Measurements on Sr2Bi2O5 (Pnma) find a = 14.307 Å (powder XRD, on the paper's own axes). HSE06 hybrid DFT predicts that strontium bismuth oxide (Sr2Bi2O5) (space group Pnma, #62) has a lattice parameter along the a axis of 14.55 Å, a lattice parameter b of 6.168 Å and a c-axis length of 7.682 Å. DFT (PBEsol) gives the (010) surface of TiIr (space group Cmcm) (4.1 Å film) (remark: doubtful: the cells may differ in a second way, such as a distortion that only some of them made, so their differences needn't come from the stated change) a γ_surf of 2.45 J/m^2.